beta-LaNiSb3: theory against experiment

### Volume
| source | value | notes |
|---|---|---|
| r²SCAN | 24.99 Å³/atom | calculated |
| measured | 24.38 Å³/atom | 298 K, diffraction |